| Crystal | Space group | System | Method | Result | experiment |
|---|---|---|---|---|---|
| SrPd<sub>2</sub>In | Pnma | - | r2SCAN+rVV10 | bulk modulus 69 GPa | - |
| Hf<sub>2</sub>Ta<sub>2</sub>Al<sub>3</sub> | P6/mmm | - | r2SCAN meta-GGA | volume 17.7 Å³/atom | - |
| CoPd<sub>6</sub>Cu | Fm-3m | - | r2SCAN meta-GGA | density 11.12 g/cm³; energy above competing phases 30 meV/atom; cohesive energy 4.17 eV/atom; states at Fermi level 1.13 per eV per atom | - |
| TaPd5Au2 | I4/mmm | interstitial Cl | r2SCAN meta-GGA | binding energy of one added Cl atom -2.87 eV; volume that one added Cl atom takes up 27.5 Å³; change of the cell's net moment with one Cl atom added 0.00 μB | - |
| cubic NpPd<sub>3</sub> | - | - | r2SCAN meta-GGA | magnetic moment 0.00 μB/atom | - |
| Mo<sub>3</sub>B<sub>4</sub> | Immm | - | r2SCAN meta-GGA | formation energy -0.43 eV/atom | - |
| Ca<sub>3</sub>ZnMnO<sub>6</sub> | R-3c | - | r2SCAN+rVV10 | largest atomic moment 2.47 μB; magnetisation 0.00 T; lead of parallel spins over the best other order -9 meV per magnetic atom | ordered moment 2.36 μB (for Mn, at 5 K, by neutron diffraction, on a powder) |
| Sr<sub>3</sub>Nb<sub>2</sub>O<sub>8</sub> | R-3m | - | a fit to the RPA's screening (on r2SCAN's bands) | inverse range of the screening 1.38 Å⁻¹ | - |